First-principles data

| Crystal | Space group | Case | Theory | Result | observed |
|---|---|---|---|---|---|
| C14 Laves phase CaCd₂ | - | - | isotropic Eliashberg theory in PBEsol | superconducting Tc within the isotropic approximation to Eliashberg theory 0.0 K | - |
| barium bismuth antimonide (BaBi₂Sb) | No. 123 | wavelength: 633, thickness: 10 | PBEsol | chroma √(a*² + b*²) 6; solar-weighted absorptance of a planar surface 25 %; visible light transmission (VLT) at 10 nm film thickness 29 %; spectral bandwidth of optical hyperbolicity 0.00 eV; polarised reflectance contrast ΔR at 633 nm 5 points | - |
| KI₃Cl₂ | No. 5 | - | r2SCAN+rVV10 | formation energy -0.9 eV atom⁻¹ | - |
| Ag2IF·H2O | P21 | - | r2SCAN+rVV10 | formation energy -0.9 eV atom⁻¹ | - |
| Ba₃Ti₃O₆(BO₃)₂ | No. 189 | - | r2SCAN | computed Kane energy at the minimum direct band gap 0.72 eV | - |
| PoS₂ | No. 164 | - | r2SCAN+D4 | computed band gap Eg 0.8 eV | - |
| chromium phosphorus tetrasulfide | No. 12 | - | r2SCAN+rVV10 | average volume per atom 20 Å³ per atom | CrPS4 (C2): volume 20.16 Å³/atom (diffraction) |
| vacancy-ordered double perovskite rubidium hexachlorohafnate | - | carriers: electrons | a calculation of masses (PBEsol's bands fitted to HSE06's, with spin-orbit coupling) | smallest HSE06-calculated vertical energy difference between the electron band and the next band near the CB edge 0.00 eV | - |